rev-vdW-DF2 gives Mo₃SnS₇Te [P3m1] an average volume per atom of 20 A^3/atom.

hybrid DFT (HSE06) predicts that Mg2Y3Al [P-3m1] has a N(E) within ~0.2 eV of EF of 0.621 states/eV per atom.

DFT (LDA) predicts that the W-Co-Ag compound W₂CoAg [Pmm2] (pressure: 2 GPa) has a N(E) within ~0.2 eV of EF of 0.832 states/eV per atom and a mean Fermi speed of 3.253 10⁵ m/s.

evGW0@r2SCAN gives sodium lithium tungsten oxide (NaLiWO₄) [I-4] a computed direct band gap of 7.995 eV.

DFT (r2SCAN) predicts that lead tin sulfide (PbSn₅S₆) [C2/m] has a computed VBM–CBM gap of 0.0 eV.

r2SCAN+D3(BJ) predicts that TiSe2 [P63mc] (-1% biaxial strain in the (0001) plane) has an average volume per atom of 22 A^3/atom. When unstrained TiSe2 (P-3m1) is measured, the volume is 21.80 Å³/atom (diffraction).

DFT-PBEsol gives the Lu-In compound LuIn₂ [P6/mmm] a N(E) within ~0.2 eV of EF of 0.389 states/eV per atom and a mean Fermi speed of 6.544 10⁵ m/s.

hybrid DFT (HSE06) gives PbGe₆Se₃Te₄ [R3m] a computed direct band gap of 0.846 eV.